DFT results

When calcium manganese lead germanide (Ca2Mn4PbGe3) (Amm2, No. 38) is calculated with SOGGA, the volume is 18 Å^3/atom.

We ran DFT (r2SCAN) on BaZrO3 (barium zirconate) (R-3, No. 148) and found that its volume is 16 Å^3/atom. As measured, BaZrO3 (Pm-3m) has a volume of 14.73 Å³/atom (diffraction).

We ran DFT (r2SCAN) on Sr2Bi2O2S3 (C2/m, No. 12) and found that its volume is 23 Å^3/atom.

When Y2AlSi2 (Immm) is calculated with hybrid DFT (HSE06), the volume is 20 Å^3/atom. Experiment gives it a volume of 20.17 Å³/atom (diffraction).

When intermetallic MgLaGa2 (P4/mmm, No. 123) is calculated with DFT (r2SCAN), the volume is 23 Å^3/atom.

We ran DFT-PBEsol on intermetallic YCoAl5 (P4/mmm, No. 123) (uniaxial strain ε = +2% along [100]) and found that its volume is 17 Å^3/atom.

When rocksalt indium nitride (Fm-3m, No. 225) is calculated with DFT (r2SCAN), the volume is 13 Å^3/atom. Measurements on InN (P63mc) find a volume of 15.39 Å³/atom (diffraction).

When In2Al2N3P (Cm, No. 8) is calculated with BEEF-vdW, the volume is 16 Å^3/atom.

We ran DFT-PBEsol on BaCa3Se4 (Pm-3m) and found that its volume is 28 Å^3/atom.

When RuPt (P4/mmm) is calculated with vdW-DF3-opt2, the volume is 14 Å^3/atom.

We ran hybrid DFT (HSE06) on lanthanum bismuth scandium oxide (LaBiSc2O6) (R3, No. 146) and found that its volume is 14 Å^3/atom.

We ran hybrid DFT (HSE06) on Mg2GaBiO6 (R3) (-3% biaxial strain in the (10-10) plane) and found that its volume is 10 Å^3/atom.

When titanium germanide (Ti5Ge) (Cmmm, No. 65) is calculated with hybrid DFT (HSE06), the volume is 16 Å^3/atom.

When intermetallic W3Rh5 (Amm2, No. 38) is calculated with hybrid DFT (HSE06), the volume is 14 Å^3/atom.

When wurtzite boron nitride ((11-20) in-plane biaxial strain of +0.5%) is calculated with r2SCAN+D3(BJ), the volume is 6 Å^3/atom. Experiment gives unstrained BN (F-43m) a volume of 5.91 Å³/atom (diffraction).

We ran DFT-PBEsol on In2AlNSb2 (P3m1, No. 156) (at a pressure of 2 GPa) and found that its volume is 25 Å^3/atom.

When EuCo2Ge2 (I4/mmm) is calculated with DFT-PBEsol, the volume is 16 Å^3/atom.

When barium silver fluoride (BaAgF6) (R-3m, No. 166) is calculated with DFT-PBEsol, the volume is 15 Å^3/atom.

We ran DFT (LDA) on B4PAsSb2 (I-42m, No. 121) and found that its volume is 15 Å^3/atom.

We ran BEEF-vdW on lutetium indium selenide (LuInSe2) (Cm, No. 8) and found that its volume is 29 Å^3/atom.

We ran DFT (LDA) on AgInSe2 (silver indium selenide) (C2/m, No. 12) and found that its volume is 21 Å^3/atom. In the lab, AgInSe2 (I-42d) shows a volume of 27.00 Å³/atom (diffraction).

When Cd5ZnS5Se (P3m1, No. 156) is calculated with DFT-PBEsol, the volume is 24 Å^3/atom.

When HfSiC2 (P63mc) (at 2.5 GPa) is calculated with WC, the volume is 13 Å^3/atom.

When intermetallic LaPtPb3 (I4mm, No. 107) is calculated with AM05, the volume is 28 Å^3/atom.